crystal & symmetry & case & experiment & theory & remark & result \\
\hline
GeC & R-3m & - & - & OFR2 & - & calculated direct gap E$_g$,dir 1.663 eV \\
SnCd$_2$SiAs$_4$ & I-4 & - & - & hybrid DFT (HSE06) & - & calculated direct gap E$_g$,dir 0.875 eV; hole eff. mass (directional harmonic avg.) 0.148 mₑ \\
SnSi$_4$ & C2/m & - & - & hybrid DFT (HSE06) & - & calculated direct gap E$_g$,dir 0.954 eV \\
AlSb (aluminium antimonide) & - & -2.4% biaxial strain in the (001) plane & unstrained AlSb (F-43m): smallest direct gap 2.3 eV & DFT (LDA) & - & calculated direct gap E$_g$,dir 1.351 eV \\
MgCaLi$_2$Br$_4$Cl$_2$ & P1 & - & - & hybrid DFT (HSE06) & - & calculated direct gap E$_g$,dir 5.857 eV \\
ZnCdMg$_2$Te$_4$ & P-4m2 & +3% biaxial strain in the (110) plane & - & hybrid DFT (HSE06) & - & calculated direct gap E$_g$,dir 2.184 eV \\
Zn$_3$S$_2$Te & Imm2 & - & - & TPSS & - & calculated direct gap E$_g$,dir 1.345 eV \\
CaSrNI & P-3m1 & -1.5% biaxial strain in the (0001) plane & - & hybrid DFT (HSE06) & - & calculated direct gap E$_g$,dir 3.113 eV \\
AlBN2 & Pm & at 10 GPa & - & HSE03 & - & calculated direct gap E$_g$,dir 4.173 eV \\
L21 SnRu$_2$Zr & - & +0.5% biaxial strain in the (001) plane & - & HISS & doubtful & calculated direct gap E$_g$,dir 0.844 eV \\
LaAsS2 & Cm & - & - & HISS & - & calculated direct gap E$_g$,dir 1.507 eV \\
AlScN$_2$ & P-3m1 & - & - & GW (G0W0 from HSE06) & - & calculated direct gap E$_g$,dir 2.727 eV \\
ZrS$_3$ (zirconium trisulphide) & P2$_1$/m & +1.5% uniaxial strain along [100] & unstrained ZrS3 (ZrSe3 type, P21/m): smallest direct gap 2.57 eV (single crystal, E perpendicular to b, optical absorption) & HSE06+D3(BJ) & - & calculated direct gap E$_g$,dir 1.995 eV; ΔE vs. the undeformed cell 1.507 meV atom⁻¹; uniaxial stress (tension positive) 1.692 GPa \\
Cd3Hg2Zn3S8 & P3m1 & -3% biaxial strain in the (0001) plane, other dimensions held & - & EV93 & - & calculated direct gap E$_g$,dir 1.278 eV \\
Al$_3$GaN$_4$ & P-4m2 & - & Al0.75Ga0.25N (alloy, wurtzite, P63mc): band gap 5.25 eV (film, 300 K, deep-UV photoluminescence) & GW (G0W0 from HSE06) & - & calculated direct gap E$_g$,dir 5.038 eV \\
Al$_2$S$_3$ (dialuminum trisulfide) & C2/m & -2% biaxial strain in the (001) plane & unstrained Al2S3 (P61): band gap 4.1 eV & HSE06+D3(BJ) & - & calculated direct gap E$_g$,dir 3.301 eV; ΔE vs. the undeformed cell 7.398 meV atom⁻¹; half-trace of the in-plane stress tensor (compression negative) -2.826 GPa \\